Calculated properties

Compound & Symmetry & System & Theory & Remark & Result & experiment \\
\hline
La$_{2}$PbPt$_{2}$ & #127 & - & DFT (r2SCAN) & - & magnetic moment 0.00 μB/atom & - \\
ClSSc & #59 & - & r2SCAN+rVV10 & - & formation energy -2.35 eV/atom & - \\
BaCsI$_{3}$ & #62 & - & r2SCAN+rVV10 & - & energy above competing phases 25 meV/atom & - \\
K2Pb2BiSb & P3m1 & - & DFT (r2SCAN) & - & magnetic moment 0.00 μB/atom & - \\
Ta2BO2 & P-3m1 & - & r2SCAN+rVV10 & - & formation energy -1.83 eV/atom & - \\
AgCrF5 & C2/c & - & DFT (r2SCAN) & - & density 4.53 g/cm³; cohesive energy 3.84 eV/atom & - \\
K4CrSe2Cl3 & R-3m & - & r2SCAN+rVV10 & the magnetic order is undecided & largest atomic moment 3.12 μB; magnetisation 0.13 T; lead of parallel spins over the best other order 0.0 meV per magnetic atom & - \\
CoF$_{3}$ & #62 & - & r2SCAN+U & - & formation energy -2.13 eV/atom & CoF3 (R-3c): formation enthalpy = -790 kJ/mol, or -2.05 eV/atom (298 K) \\
AgBiTe2 & P63mc & - & r2SCAN+rVV10 & - & volume 32.4 Å³/atom & AgBiTe2 (P-3m1): volume = 29.89 Å³/atom (diffraction) \\
Mn2RhPt & I4/mmm & - & DFT (r2SCAN) & - & density 11.93 g/cm³; energy above competing phases 2 meV/atom; cohesive energy 4.99 eV/atom; states at Fermi level 1.01 per eV per atom & - \\
BC$_{2}$ISr & #4 & - & DFT (r2SCAN) & - & magnetic moment 0.00 μB/atom & - \\
PdS$_{5}$Ta$_{2}$ & #12 & - & DFT-PBE & - & density 6.67 g/cm³; energy above competing phases -3 meV/atom; cohesive energy 5.31 eV/atom; states at Fermi level 0.34 per eV per atom & - \\
Zr3Al2 & P42/mnm & - & DFT (r2SCAN) & - & computed band gap 0.00 eV & band gap = 0 eV (metallic, no gap) \\
Al$_{3}$Li$_{5}$O$_{10}$V$_{2}$ & #1 & - & r2SCAN+U & - & volume 8.2 Å³/atom & - \\
Fe$_{3}$Ga$_{2}$Ir$_{3}$ & #115 & u: 6.0, double counting: fixed, kelvin: 600 & PBEsol+DMFT at 600 K with U = 6 eV and a fixed double counting, paramagnetic & - & paramagnet's gap by DMFT 0.0 eV; paramagnet's largest lasting local moment along one axis by DMFT 2.7 μB; largest instantaneous local moment along one axis by DMFT 2.90 μB & - \\
BiBr$_{2}$SeTl & #62 & - & r2SCAN with spin-orbit coupling & - & spin splitting at the valence edge in r2SCAN 0.000 meV; Rashba coefficient of the valence edge in r2SCAN 0.00 eV Å; spin splitting at the conduction edge in r2SCAN 0.000 meV; Rashba coefficient of the conduction edge in r2SCAN 0.00 eV Å; valley splitting of the valence edge in r2SCAN 0.000 meV & - \\